At the vdW-DF2 level, vacancy-ordered double perovskite Cs2SnI6 shows a lattice constant a of 12.065 Å. Experiment gives it a = 11.628 Å (cubic, powder, 298 K, XRD Rietveld refinement).

At the rev-vdW-DF2 level, B1 CsF shows a lattice constant a of 6.002 Å. Experiment gives it a = 6.02 Å (293 K).

According to DFT (PBEsol), YNiAl2 [Cmcm] has a lattice constant a of 4.019 Å, a lattice constant b of 10.144 Å and a lattice constant c of 6.809 Å.

According to r2SCAN meta-GGA, orthorhombic ZnSiN2 [Pna21] has a lattice constant a of 5.234 Å, a lattice constant b of 6.255 Å and a lattice constant c of 5.024 Å. As measured, it has a = 5.246, b = 6.28, c = 5.022 Å (powder XRD, on the paper's own axes).

According to rev-vdW-DF2, minium (Pb3O4) has a lattice constant a of 8.904 Å and a lattice constant c of 6.721 Å. Experiment gives it a = 8.815, c = 6.566 Å (minium).

According to r²SCAN+rVV10, paraelectric CsH2PO4 has a lattice constant a of 4.884 Å, a lattice constant b of 6.207 Å, a lattice constant c of 7.721 Å and a cell angle β of 107.40 degrees. In the lab, it shows a = 7.899, b = 6.325, c = 4.89 Å (200 K, experimental value quoted from Frazer et al., on the paper's own axes).

According to HSE06 hybrid DFT, kagome Fe3Sn2 [R-3m] has a lattice constant a of 5.400 Å and a lattice constant c of 20.631 Å. As measured, it has a = 5.344, c = 19.845 Å (rhombohedral).

At the r²SCAN+D3 level, Ba4Ga4SnSe12 [P-421c] shows a lattice constant a of 13.670 Å and a lattice constant c of 6.489 Å. In experiments on it, a = 13.607, c = 6.51 Å (tetragonal).

According to MS2, Na2CdGe2Se6 [Cc] has a lattice constant a of 7.641 Å, a lattice constant b of 13.246 Å, a lattice constant c of 12.136 Å and a cell angle β of 98.31 degrees.

According to BLYP, InBr3 [C2/m] (remark: it relaxed far from the starting structure) has a lattice constant a of 7.127 Å, a lattice constant b of 12.346 Å, a lattice constant c of 11.697 Å and a cell angle β of 101.13 degrees. Measurements on it find a = 6.646, b = 11.641, c = 6.633 Å (diffraction, on the paper's own axes).

According to r²SCAN+rVV10, orthorhombic ZnSb [Pbca] has a lattice constant a of 6.186 Å, a lattice constant b of 7.690 Å and a lattice constant c of 8.087 Å. When it is measured, a = 6.218, b = 7.741, c = 8.115 Å (diffraction, on the paper's own axes).

At the r²SCAN0 level, CaC2-type LaC2 shows a lattice constant a of 3.950 Å and a lattice constant c of 6.553 Å. When it is measured, a = 3.934, c = 6.572 Å (diffraction).

At the BEEF-vdW level, CsBi4Te6 [C2/m] shows a lattice constant a of 53.424 Å, a lattice constant b of 4.500 Å, a lattice constant c of 14.910 Å and a cell angle β of 100.75 degrees. Experiment gives it a = 51.92, b = 4.402, c = 14.512 Å (single crystal, 293 K, single-crystal X-ray diffraction, on the paper's own axes).

According to r²SCAN+rVV10, BaHgS2 [Pmc2_1] has a lattice constant a of 4.218 Å, a lattice constant b of 14.363 Å and a lattice constant c of 7.337 Å. As measured, it has a = 4.217, b = 14.409, c = 7.335 Å (296 K, diffraction, on the paper's own axes).

According to MS2, L12 FePd3 has a lattice constant a of 3.837 Å. Experiment gives FePd3 (Pm-3m) a = 3.851 Å (cP4, L1_2 type).

At the r²SCAN0 level, LaVI5O16 [P2_1/c] shows a lattice constant a of 7.482 Å, a lattice constant b of 17.999 Å, a lattice constant c of 12.638 Å and a cell angle β of 124.20 degrees.

According to BLYP, BaGd2ZnO5 [Pnma] has a lattice constant a of 12.709 Å, a lattice constant b of 5.874 Å and a lattice constant c of 7.323 Å. When it is measured, a = 7.157, b = 12.494, c = 5.774 Å (orthorhombic green phase (BaY2CuO5 type), (Pbnm setting, x-ray powder Rietveld refinement, on the paper's own axes).

According to HSE06 hybrid DFT, OsO2 [P4_2/mnm] has a lattice constant a of 4.501 Å and a lattice constant c of 3.171 Å. Measurements on it find a = 4.519, c = 3.196 Å (rutile type).

According to MS2, Heusler Mn2VGa [Fm-3m] has a lattice constant a of 5.782 Å. When it is measured, a = 5.905 Å (L21, 298 K).

At the PBE0 level, Sr2ZnSn2OS6 [P-42_1m] shows a lattice constant a of 9.712 Å and a lattice constant c of 6.373 Å. In the lab, it shows a = 9.664, c = 6.33 Å (tetragonal).

At the HSE06 hybrid DFT level, α-P4S3 [Pnma] (remark: it relaxed far from the starting structure) shows a lattice constant a of 11.164 Å, a lattice constant b of 10.133 Å and a lattice constant c of 16.287 Å. In the lab, P4S3 (Pnma) shows a = 10.456, b = 9.548, c = 13.625 Å (diffraction, on the paper's own axes).

According to revPBE, La4FeSb2S10 [Pbcm] has a lattice constant a of 15.278 Å, a lattice constant b of 7.739 Å and a lattice constant c of 13.371 Å. Measurements on it find a = 15.066, b = 7.59, c = 13.341 Å (293 K, diffraction, on the paper's own axes).

According to HSE06 hybrid DFT, Ba2ZrS4 [I4/mmm] has a lattice constant a of 4.972 Å and a lattice constant c of 15.750 Å. Experiment gives it a = 4.854, c = 15.911 Å (single crystal, 100 K, single-crystal X-ray diffraction).

At the HSE06 hybrid DFT level, alpha-SrTa2O6 shows a lattice constant a of 11.050 Å, a lattice constant b of 7.634 Å and a lattice constant c of 5.627 Å. In experiments on it, a = 11.013, b = 7.632, c = 5.621 Å (diffraction, on the paper's own axes).

According to DFT (PBE), Ca2ZnSi2O7 [P-42_1m] has a lattice constant a of 7.895 Å and a lattice constant c of 5.056 Å. As measured, Ca2ZnSi2O7 (P-421m) has a = 7.85, c = 5 Å (hardystonite, X-ray diffraction).

At the HSE06+D3 level, RhSb3 [Im-3] shows a lattice constant a of 9.121 Å. When it is measured, a = 9.226 Å (skutterudite).

At the MS2 level, Cu2CdSiS4 [Pmn2_1] shows a lattice constant a of 7.609 Å, a lattice constant b of 6.423 Å and a lattice constant c of 6.236 Å. Experimentally, it has a = 7.609, b = 6.481, c = 6.249 Å (single crystal, 296 K, single-crystal XRD, on the paper's own axes).

At the r²SCANh level, CdI2-type GeI2 [P-3m1] shows a lattice constant a of 4.264 Å and a lattice constant c of 7.160 Å. As measured, it has a = 4.249 Å (CdI2 type).

According to B3LYP, YGa [Cmcm] has a lattice constant a of 4.421 Å, a lattice constant b of 10.818 Å and a lattice constant c of 4.127 Å. In experiments on it, a = 4.302, b = 10.86, c = 4.073 Å (diffraction, on the paper's own axes).

According to r²SCAN+rVV10, Hg7InS6Cl5 [P-1] has a lattice constant a of 7.410 Å, a lattice constant b of 10.382 Å, a lattice constant c of 13.747 Å, a cell angle α of 108.74 degrees, a cell angle β of 104.99 degrees and a cell angle γ of 93.90 degrees.

At the vdW-DF-cx level, Cr2N [P-31m] shows a lattice constant a of 4.736 Å and a lattice constant c of 4.360 Å. When it is measured, a = 4.8, c = 4.47 Å (ε, hexagonal).

According to vdW-DF3-opt2, Tl2CeP2S7 [P21/c] has a lattice constant a of 9.110 Å, a lattice constant b of 6.702 Å, a lattice constant c of 20.464 Å and a cell angle β of 107.68 degrees.